Calculations on Ge2As2Se5 (P-3m1) (gap: HSE06, wavelength: 589, thickness: 500) with HSE06 (with r2SCAN's spin-orbit coupling added) yield a calculated band gap in the presence of spin-orbit coupling of 0.64 eV and a calculated offset of the smallest direct gap above the band gap in the presence of spin-orbit interaction of 0.00 eV. With r2SCAN's bands with HSE06's correction to the gap (with spin-orbit coupling), we obtain for pyrite FeS2 (temperature: 300, carriers: holes, doping: 19) a calculated band gap in the presence of spin-orbit coupling of 2.17 eV. With DFT-HSE06, we obtain for Ca7Mg5Te4O24 (R3) a calculated band gap in the presence of spin-orbit coupling of 5.03 eV. Calculations on Ta3Li11O9F4 (Cm) (gap: HSE06, wavelength: 589, thickness: 500) with HSE06 (with r2SCAN's spin-orbit coupling added) yield a calculated band gap in the presence of spin-orbit coupling of 2.87 eV and a calculated offset of the smallest direct gap above the band gap in the presence of spin-orbit interaction of 0.00 eV. With DFT-HSE06, we obtain for WTi3Y2O12 (P2_1/c) a calculated band gap in the presence of spin-orbit coupling of 4.25 eV. Calculations on Al2BaTe4 (I422) (temperature: 300, carriers: electrons, doping: 19) with derived from HSE06 and from r2SCAN's bands with HSE06's correction to the gap (with spin-orbit coupling) yield a calculated band gap in the presence of spin-orbit coupling of 2.02 eV. With HSE06 (with r2SCAN's spin-orbit coupling added), we obtain for InTe (P63/mmc) (gap: HSE06, wavelength: 589, thickness: 500) a calculated band gap in the presence of spin-orbit coupling of 0.83 eV and a calculated offset of the smallest direct gap above the band gap in the presence of spin-orbit interaction of 0.00 eV. Measurements on InTe (P63/mmc) find a band gap of 1.8 eV (film, 2 layers, scanning tunnelling spectroscopy). With derived from HSE06 and from r2SCAN's bands fitted to HSE06's (with spin-orbit coupling), we obtain for Be2GeO4 (P21/c) (temperature: 300, bands: hse06, carriers: electrons, doping: 19) a calculated band gap in the presence of spin-orbit coupling of 6.41 eV. With derived from HSE06 and from r2SCAN's bands with HSE06's correction to the gap (with spin-orbit coupling), we obtain for RbBrCl (I4/mmm) a calculated band gap in the presence of spin-orbit coupling of 3.21 eV. Calculations on CdSb2O6 (P-31m) (temperature: 300, carriers: electrons, doping: 19) with r2SCAN's bands with HSE06's correction to the gap (with spin-orbit coupling) yield a calculated band gap in the presence of spin-orbit coupling of 3.63 eV. Experiment gives it a band gap of 3.48 eV (powder, diffuse reflectance). With r2SCAN's bands with HSE06's correction to the gap (with spin-orbit coupling), we obtain for ZrHfN2I2 (Pmm2) (temperature: 300, carriers: holes, doping: 19) a calculated band gap in the presence of spin-orbit coupling of 2.26 eV. Calculations on GaPN2 (Pc) (temperature: 300, bands: hse06, carriers: holes, doping: 19) with derived from HSE06 and from r2SCAN's bands fitted to HSE06's (with spin-orbit coupling) yield a calculated band gap in the presence of spin-orbit coupling of 3.26 eV.